DFT results

HInO2 [Pmn2_1], -2.4% biaxial strain parallel to (001) by GGA-PBEsol (remark: doubtful) -> hole mass (harmonic mean over directions) 1.554 m_e
α-Co [P6_3/mmc], +3.6% biaxial strain parallel to (0001) by r2SCAN meta-GGA (remark: doubtful: the result may have an error that comes from the set-up or the analysis; without LO-TO splitting) -> top optical phonon 119 cm-1
CrTe2, sheet by r2SCAN meta-GGA (remark: not the ground state) -> net moment 0.8 μB/atom
InGaAs2 [Cm], +0.8% uniaxial strain along [010] by GGA-PBEsol -> lattice constant a 13.76 Å, lattice constant b 4.181 Å, lattice constant c 11.73 Å, density 5.455 g/cm³, mean distance to the nearest neighbour 2.498 Å, shortest distance from As to its first shell of neighbours 2.437 Å
CdGe2Cl6 [P-3m1] by GGA-PBE (remark: doubtful) -> hole mass (harmonic mean over directions) 2.392 m_e
MnFePdNi5 [P4/mmm], -2.25% biaxial strain parallel to (001) by DFT-LDA -> net moment 1.1 μB/atom
TaSi [Pnma] by r2SCAN meta-GGA -> density 11.43 g/cm³, mean distance to the nearest neighbour 2.496 Å, lattice constant a 6.408 Å, lattice constant b 3.825 Å, lattice constant c 4.954 Å, mean distance from the Ta site to its 7 nearest neighbours 2.638 Å
FeSi [P63/mmc], started as NiAs type by MACE-MPA-0 (machine-learned potential) -> energy relative to the P213 structure 137.2 meV/atom
KMgAs [P4/nmm], -1.5% biaxial strain in the (100) plane by GGA-PBE -> calculated smallest direct gap 1.217 eV
AgPb4Se4S4 [R3m] by RPBE -> energy of formation -0.1 eV/atom
ordered CdSe0.5Te0.5 [P3m1], at a pressure of 4 GPa by bond-order (force field) -> lowest optical phonon at the zone centre (negative if imaginary) 58.36 cm⁻¹
ordered Ga0.5Al0.5N [P3m1], -2% biaxial strain parallel to (0001) by PET-OMat-S (machine-learned potential) -> volume 11 Å³/atom
AuHgSn8 [C222] by GGA-PBE -> energy of formation 0.0 eV/atom
Cu2InAlO4 [C2/m], applied [001]–[010] shear of +4.5% by GGA-PBEsol -> energy relative to the unstrained cell 5.549 meV/atom, shear stress 3.341 GPa
ordered Cd0.75Hg0.25Te [Cm], -0.5% biaxial strain parallel to (010) by PET-OMAD-S (machine-learned potential) -> energy relative to the unstrained cell 0.295 meV/atom, mean in-plane stress, positive in tension -0.277 GPa
In4Te2SeS [P3m1], 25% unlike-species pairs, P3m1 ordering by PBE+D3(BJ) -> lattice constant a 4.149 Å, lattice constant c 16.95 Å, density 5.426 g/cm³, mean distance to the nearest neighbour 2.723 Å
Si5C4Ge [P3m1] by GGA-PBEsol -> lowest optical phonon at the zone centre (negative if imaginary) 33.62 cm⁻¹
10H-ZnS, under uniaxial strain of -1.5% in the [11-20] direction, other dimensions fixed by PET-MAD-S 1.6+D3(BJ) (machine-learned potential) -> energy relative to the unstrained cell 1.851 meV/atom, uniaxial stress, positive in tension -2.028 GPa
VO2 [I4_1/amd] by PET-OMat-S (machine-learned potential) -> volume 11 Å³/atom; vs lab value: VO2 (P21/c): volume 9.79 Å³/atom (diffraction)
InGaAl2N4 [P-4m2] by MACE-MPA-0+D3(BJ) (machine-learned potential) -> bulk modulus 179 GPa
InSc5N5Sb [P3m1] by rVV10 -> bulk modulus 108 GPa
TiTa2NbN4 [P2/m], at 6 GPa by r2SCAN meta-GGA -> volume 10 Å³/atom
ordered W0.6Mo0.4C [Cm], +0.75% biaxial strain parallel to (100) by GGA-PBEsol -> volume 10 Å³/atom
HfNbCrN3 [P3m1] by SevenNet-l3i5 (machine-learned potential) -> elastic constant C44 80.66 GPa, Poisson's ratio (Hill average) 0.379, longitudinal speed of sound in a polycrystal 5.248 km/s, transverse speed of sound in a polycrystal 2.320 km/s, elastic Debye temperature 356.4 K